Calculated properties

zinc-blende AlP (F-43m, no. 216), +1% equibiaxial strain in (001)
functional: GFN1-xTB (tight binding)
volume: 21.7 Å³ per atom

rhombohedral Bi (R-3m), at 1 GPa
functional: PET-OMAD-S (machine-learned potential)
volume: 33.5 Å³ per atom
observed: Bi (R-3m) at ambient pressure: volume 35.39 Å³/atom (diffraction)

L12 Pt3Ag
functional: EAM (force field)
volume: 15.1 Å³ per atom
observed: volume 14.83 Å³/atom (diffraction)

MoGeSi (Fdd2, no. 43)
functional: DFT-PBEsol
volume: 14.0 Å³ per atom